AlGa2NP2 (100) surface (space group Imm2, #44), 5.5 Å film
functional: PBE0@PBE
ionisation energy: 5.9 eV

thortveitite (O7Sc2Si2)
functional: PBE
cell parameter a: 6.558 Å
unit-cell parameter b: 8.589 Å
unit-cell edge length c: 4.737 Å
experiment: a = 6.503, b = 8.498, c = 4.682 Å (structure refinement, on the paper's own axes)